First-principles data

## TiSnO4 (I4_1md, #109)
TASK results
calculated E_g^dir − E_g (TASK): 0.00 eV

## AgInGeSe4 (I-4)
the study of doping limits (r2SCAN+rVV10, against HSE06's band edges) results
n-type Fermi-level limit below E_C: 0.19 eV
lowest Fermi level attainable by p-type doping, referenced to the VBM: 0.33 eV

## omega-Zr (P6/mmm, #191), (21-30)-oriented surface
r²SCAN results
vacuum work function: 3.79 eV
observed: Zr (phase not stated): work function = 4.1 eV (polycrystal, Richardson value with fitted prefactor, thermionic emission)

## Bi4SnS7 (P-3m1, #164)
HSE06+D3 results
calculated smallest direct band-gap energy E_g,dir: 0.95 eV
calculated E_g (with SOC): 0.35 eV
crystallographic density D_x: 6.65 g/cc
energy above the lowest-energy combination of other phases: 57 meV/atom

## HgAs2O6 (P-31m, #162)
r²SCAN results
net magnetization: 0.00 Bohr magnetons per atom

## HfCoGe2 (Pbam, #55)
GGA-PBEsol results
formation energy: -0.58 eV per atom

## L11 PdAg
r2SCAN+rVV10 results
elastic shear modulus: 52 GPa
elastic modulus (E): 140 GPa

## NaAlSe2 (I4/mcm)
HSE results
atomic volume: 23.1 Å³ per atom
observed: NaAlSe2 (C2/c): volume = 24.88 Å³/atom (diffraction)

## AgNb8Mo3O30(O2) (P1)
r²SCAN results
crystallographic density D_x: 4.40 g/cc
energy above the lowest-energy combination of other phases: 100 meV/atom
crystal binding energy relative to isolated atoms: 6.01 eV per atom

## Ti6Al2C (P-3m1, #164)
r²SCAN results
remark: the magnetic order is undecided
maximum on-site magnetic moment: 0.24 Bohr magnetons
magnetic polarization J: 0.00 T
magnitude of the spin polarization at the Fermi level: 0.00 %
magnetic energy difference ΔE = E_other − E_FM (lowest-energy other order): -3 meV per magnetic atom

## Hf4CN (I4_1md, #109)
r²SCAN results
elastic shear modulus: 106 GPa
elastic modulus (E): 268 GPa

## Li3ScO3 (R-3, #148)
G0W0@r2SCAN results
one-shot GW band gap: 7.76 eV

## beta-As2Te3 (R-3m, #166)
G0W0 with spin-orbit coupling results
calculated bandgap: 0.29 eV
observed: As2Te3 (C2/m): band gap = 1.0 eV (298 K)

## Y4Rh7As6 (Im-3m)
r²SCAN results
formation energy: -1.10 eV per atom

## MgIn2N2 (R-3m, #166)
HSE results
calculated smallest direct band-gap energy E_g,dir: 1.19 eV

## Sc3MoN4 (P2/c, #13)
r2SCANh results
maximum on-site magnetic moment: 1.17 Bohr magnetons
magnetic polarization J: 0.00 T